Computed values

## In2NAs (R3m)
DFT-r2SCAN results
atomic volume: 22 A^3/atom

## In₄GaN₅ (C2/m, #12)
DFT-PBEsol results
atomic volume: 12 A^3/atom

## WSi₂C₃ (Imm2, #44), uniaxially strained by +0.75% along [001]
BEEF-vdW results
atomic volume: 11 A^3/atom

## FeCoSn₄ (I422, #97)
DFT-PBEsol results
atomic volume: 18 A^3/atom

## Ga₃AlP₂Bi₂ (R3m, #160)
DFT-r2SCAN results
atomic volume: 26 A^3/atom

## AlInSi₂O₇ (C2, #5)
vdW-DF-cx results
atomic volume: 11 A^3/atom

## Ag₂CdGeS₄ (I-4, #82), biaxially strained by +2.25% in the (001) plane
MACE-MPA-0 (machine-learned potential) results
atomic volume: 24 A^3/atom

## Cs₂KIrH₆ (Fm-3m, #225)
DFT-r2SCAN results
atomic volume: 17 A^3/atom

## Hg₃SSe₂ (P3m1, #156)
PET-OMat-S (machine-learned potential) results
atomic volume: 30 A^3/atom

## NbNiPt (C2/c), +1.5% biaxial strain in the (001) plane
PET-MAD-S 1.6 (machine-learned potential) results
atomic volume: 15 A^3/atom

## SnPbSi₂O₈ (Cmm2, #35)
DFT-PBEsol results
atomic volume: 10 A^3/atom

## Cu₂HgSnSeSTe₂ (P1, #1)
DFT-r2SCAN results
atomic volume: 26 A^3/atom

## CaLaPd₂As₂ (C2/m, #12)
DFT-r2SCAN results
atomic volume: 22 A^3/atom

## Pb₃Bi₂S₆ (R-3m, #166)
DFT (LDA) results
atomic volume: 25 A^3/atom
expt.: Pb3Bi2S6 (Cmcm): volume 25.89 Å³/atom (diffraction)

## MgHgSn₂P₄ (I-4, #82)
PET-OMAD-S (machine-learned potential) results
atomic volume: 25 A^3/atom

## MoWSe₂Te₂ (P-6m2, #187)
rVV10 results
atomic volume: 24 A^3/atom

## cubic LaAlO₃
MACE-MPA-0 (machine-learned potential) results
atomic volume: 11 A^3/atom
expt.: volume 11.11 Å³/atom (diffraction)

## AgAu₄Sn (F-43m, #216)
PET-OMat-S (machine-learned potential) results
atomic volume: 20 A^3/atom

## NbTe₄ (P4/mcc, #124)
optPBE-vdW results
atomic volume: 31 A^3/atom
expt.: volume 28.88 Å³/atom (diffraction)

## ZnCd₂HgS₃Se (Pm, #6)
Stillinger-Weber (force field) results
atomic volume: 24 A^3/atom

## In3AlTe6 (R3)
DFT-r2SCAN results
atomic volume: 31 A^3/atom

## In₃SbTe₂ (Immm, #71), at a pressure of 0.5 GPa
PET-OMat-S (machine-learned potential) results
atomic volume: 30 A^3/atom

## Ga₃Al₂Bi₂Sb₃ (C2, #5)
DFT-PBEsol results
atomic volume: 30 A^3/atom

## PdCuIn₂ (Fm-3m, #225)
DFT-r2SCAN results
atomic volume: 17 A^3/atom

## CaRh₃GaGe (P-6m2, #187)
DFT-HSE06 results
atomic volume: 17 A^3/atom

## Hf₅Co (P4/mmm, #123)
PET-OMat-S (machine-learned potential) results
atomic volume: 20 A^3/atom

## BaSrCd₄Ag₂Zn₂ (Amm2, #38)
DFT-HSE06 results
atomic volume: 26 A^3/atom

## As₄Se₃ (R-3m, #166), uniaxially strained by +0.75% along [1-100]
BEEF-vdW results
atomic volume: 25 A^3/atom

## Al₆WO₁₂ (R-3, #148), at a pressure of 2 GPa
MACE-MPA-0 (machine-learned potential) results
atomic volume: 9 A^3/atom

## Pt₂CoNiCu₂Al₄ (Cm, #8)
DFT-PBEsol results
atomic volume: 14 A^3/atom

## K₄InI₃Br₂ (C2/m, #12), uniaxially strained by +1% along [010]
DFT-PBEsol results
atomic volume: 40 A^3/atom

## CaZrO₃ (R3c, #161)
SG4 results
atomic volume: 13 A^3/atom
expt.: CaZrO3 (Pm-3m): volume 12.99 Å³/atom (diffraction)